Computed values

At the GW (G0W0 from PBE) level, NbTaLi2O6 [R3] shows a theoretical smallest direct gap of 5.054 eV.
Experiment gives Na3OCl (Pm-3m) a volume of 18.18 Å³/atom (diffraction). According to PBEsol+D3(BJ), antiperovskite Na3OCl has a mean atomic volume of 17.1 A^3/atom.
According to r²SCAN, RuTiTe [F-43m] (+4.5% biaxial strain in the (111) plane, other dimensions held) has a mean nearest-neighbour (NN) spacing of 2.647 Å, a shortest Ru nearest-neighbour distance of 2.618 Å and a maximum distance from Ru to its first-shell neighbors of 2.758 Å.
According to GGA-PBEsol, Ni3Co4Fe7 [P4/mmm] has a mean atomic volume of 11.0 A^3/atom.
At the SCAN level, lead(II) hydride [Fm-3m] shows a mean atomic volume of 14.5 A^3/atom.
At the HSE06@PBE level, Zn3CdTe4 [Cm] (-1.5% biaxial strain in the (001) plane) shows a theoretical band gap Eg of 1.90 eV.
According to GGA-PBEsol, YScSi2O7 [C2] has a mean distance d_avg of the 6 nearest atoms from the Y site of 2.266 Å.
At the GGA-PBE level, Ni3Pt3Ge2Si [Pm] (-1.5% biaxial strain in the (001) plane) shows a density of states N(E) averaged over approximately EF ± 0.2 eV of 0.256 states/eV per atom.